Simulation summary

Compound & Symmetry & System & Method & Remark & Result & measured \\
\hline
ZnSiO₃ (zinc metasilicate) & #155 & +1.2% uniaxial deformation along [0001] & LDA & doubtful & hole mass (harmonic mean over directions) 1.254 m_e & - \\
HfTi6N7 & I4/mmm & +1% biaxial strain in the (001) plane & r²SCAN & - & lattice constant a 3.065 Å; lattice constant c 29.90 Å; density 6.665 g/cm³; mean distance to the nearest neighbour 2.100 Å; shortest distance from Hf to its first shell of neighbours 2.167 Å; longest distance from Hf to its first shell of neighbours 2.201 Å & - \\
heazlewoodite-type trinickel diselenide & - & -0.5% equibiaxial strain in (0001) & CHGNet 0.3.0 (machine-learned potential) & - & energy relative to the unstrained cell 0.329 meV/atom; mean in-plane stress, positive in tension -0.689 GPa & - \\
LiOsPb₂O₆ & #225 & - & MACE-MPA-0 (machine-learned potential) & - & bulk modulus 76 GPa & - \\
hcp cadmium & - & - & PET-MAD-S 1.6 (machine-learned potential) & - & volume 22.3 Å³ per atom & volume 21.59 Å³/atom (diffraction) \\
Nb2S5 & P2/m & at 7.5 GPa & PET-OMat-S (machine-learned potential) & - & enthalpy relative to the I4/mmm structure -532.3 meV/atom & - \\
Ge2SiN4 & P21/m & - & PBE & doubtful & energy of formation -0.32 eV per atom & - \\
Mn₄CrB₃O₁₀ & #8 & - & PBE+U & - & largest spin moment on one atom 4.640 μB & - \\
BaSnO₃ (barium stannate) & #74 & initial structure: Pnma & SevenNet-l3i5 (machine-learned potential) & - & energy relative to the Imma structure 0.00 meV/atom & - \\
Zn2NiO3 & P-3m1 & - & LDA & - & mean electron mass 0.23 electron masses & - \\
Sr₂CrTiO₆ & #225 & - & SevenNet-0 (machine-learned potential) & without LO-TO splitting & top optical phonon 698 cm⁻¹ & - \\
delafossite CuRhO₂ & #166 & -1.6% uniaxial deformation along [11̄00] & GLLB-SC & doubtful & hole mass (harmonic mean over directions) 2.090 m_e & - \\
ordered Ca₀.₅Sr₀.₅HfO₃ & #123 & under an applied pressure of 2.5 GPa & HSE06@PBE & - & calculated band gap 5.61 eV & - \\
tetragonal rutile tin dioxide & - & -1% equibiaxial strain in (110) & r2SCAN+SOC & - & energy relative to the unstrained cell 4.279 meV/atom; mean in-plane stress, positive in tension -5.794 GPa & - \\
Ba₂TiMoO₆ & #225 & - & rSCAN & - & density of states within about 0.2 eV of the Fermi level 0.361 states/eV per atom & - \\
K₂PbO₃ (potassium plumbate) & #63 & - & r²SCAN & - & volume 18.8 Å³ per atom & K2PbO3 (P63/mcm): volume 15.87 Å³/atom (diffraction) \\